Cu3VO4 (I-42m), at 4 GPa | PBEsol (remark: doubtful: the gap is so narrow that the bands may be crossed or inverted) | theoretical smallest direct gap 0.200 eV [experimental value: Cu3VO4 (I-42m): optical gap = 1.17 eV (roughly, at an unstated temperature, by diffuse reflectance, on a powder)]
GeSi₃ (P2/m), uniaxially strained by -1% along [100] | GLLB-SC | theoretical smallest direct gap 0.670 eV
MgZn₂Te₃ (P3m1), (11-20) biaxial strain, ε = +1.6% | LDA | theoretical smallest direct gap 1.011 eV
Ga4SeS3 (P3m1) | PBE0@PBE | theoretical smallest direct gap 2.863 eV
InGa₃O₆ (R3), (0001) biaxial strain, ε = +1.5% | HSE06@PBE | theoretical smallest direct gap 3.983 eV [experimental value: In0.5Ga1.5O3 (alloy, monoclinic beta-Ga2O3 type (dominant), C2/m): band gap = 4.55 eV (film)]
MgZn₃O₄ (P3m1), (11-20) biaxial strain, ε = +1.2% | PBE0@PBE | theoretical smallest direct gap 3.658 eV [experimental value: Mg0.25Zn0.75O (alloy, wurtzite, P63mc): band gap = 3.8 eV (film, 300 K, optical absorption)]
14H-SiC (P3m1), +1.6% axial strain along [11-20] at fixed cross-section | PBEsol | theoretical smallest direct gap 2.776 eV [experimental value: unstrained SiC (cubic, F-43m): smallest direct gap = 6.0 eV (300 K)]
vacancy-ordered double perovskite Cs₂SnCl₆ (Fm-3m), +2% biaxial strain in (001), no Poisson relaxation | PBEsol | theoretical smallest direct gap 2.321 eV [experimental value: unstrained Cs2SnCl6 (vacancy-ordered double perovskite, Fm-3m): band gap = 3.9 eV]